Computed values

r²SCAN gives tetragonal Ca$_2$Ni$_4$Ge$_3$P (space group P4mm) a magnetic moment of 0.00 μ_B/atom. r²SCAN gives tetragonal Ti$_4$AgZn (space group P4/mmm) a magnetic moment of 0.00 μ_B/atom. r²SCAN gives monoclinic Ba$_8$FeNb$_7$O$_{28}$ (space group Cm) a shear modulus of elasticity of 14 GPa and a Young's modulus E of 37 GPa. In experiments on SrTe (Fm-3m), the smallest direct gap is 3.6 eV (optical spectroscopy). HSE06 predicts that rock-salt SrTe (space group Fm-3m) has a calculated minimum direct band gap of 3.26 eV.